{"compound": "LaInN₂", "space_group": "P4/mmm", "method": "WC", "density of states within about 0.2 eV of the Fermi level [states/eV per atom]": 0.349, "mean Fermi velocity [10⁵ m/s]": 2.978}
{"compound": "anatase TiO2", "space_group": "I41/amd", "system": "+4.5% shear strain between [100] and [001]", "method": "PBE0", "calculated smallest direct gap [eV]": 4.736, "measured": "unstrained TiO2 (anatase, I41/amd): smallest direct gap 3.98 eV (experiment quoted from earlier work)"}
{"compound": "ordered WS₁.₇₅Se₀.₂₅", "space_group": "Pm", "system": "ε_[010] = -0.5%, uniaxial", "method": "PBE0@PBE", "calculated smallest direct gap [eV]": 2.556}
{"compound": "ordered ZnS₀.₅Se₀.₂₅Te₀.₂₅", "space_group": "Pmm2", "system": "-2% isotropic strain within the (010) plane", "method": "PBEsol", "electron effective mass [electron masses]": 0.13}
{"compound": "Bi₃SbSeTe₅", "space_group": "Cm", "method": "PET-OMAD-S (machine-learned potential)", "volume [Å³ per atom]": 32}
{"compound": "LiYHf₂O₆", "space_group": "P4/mmm", "method": "PBE", "volume [Å³ per atom]": 13}
{"compound": "PtCoGeSi", "space_group": "Pmc2₁", "method": "PBEsol", "volume [Å³ per atom]": 14}
{"compound": "ordered In₀.₂₅Ga₀.₂₅Al₀.₅N", "space_group": "Pm", "system": "+2.4% isotropic strain within the (010) plane", "method": "PET-MAD-S 1.6 (machine-learned potential)", "volume [Å³ per atom]": 12}
{"compound": "AlGaO3", "space_group": "R3c", "system": "-1% biaxial strain in the (11-20) plane", "method": "PBEsol", "static dielectric constant": 12}
{"compound": "AgEuHfWO6", "space_group": "F-43m", "method": "PBEsol", "volume [Å³ per atom]": 13}
{"compound": "Li2PbSb2O7", "space_group": "I4/mmm", "method": "PBE", "calculated smallest direct gap [eV]": 0.986}
{"compound": "tausonite (SrTiO₃)", "system": "+2% isotropic strain within the (110) plane", "method": "PET-OMat-S (machine-learned potential)", "energy relative to the unstrained cell [meV/atom]": 10.15, "mean in-plane stress, positive in tension [GPa]": 6.420}
{"compound": "TeMoO6", "space_group": "P4/mmm", "system": "at 3 GPa", "method": "PBEsol", "volume [Å³ per atom]": 13}
{"compound": "AgInBi₂", "space_group": "Immm", "system": "-1% isotropic strain within the (001) plane", "method": "MS2", "density of states within about 0.2 eV of the Fermi level [states/eV per atom]": 0.475, "mean Fermi velocity [10⁵ m/s]": 9.033}
{"compound": "Fe₃Co₂Ni", "space_group": "Cmmm", "system": "+1.5% isotropic strain within the (010) plane", "method": "PBE", "magnetic moment [μB per atom]": 2.1}
{"compound": "Zn2SeTe", "space_group": "P3m1", "system": "+1% uniaxial strain along [0001]", "method": "PBE", "energy relative to the unstrained cell [meV/atom]": 0.567, "uniaxial stress, positive in tension [GPa]": 0.833}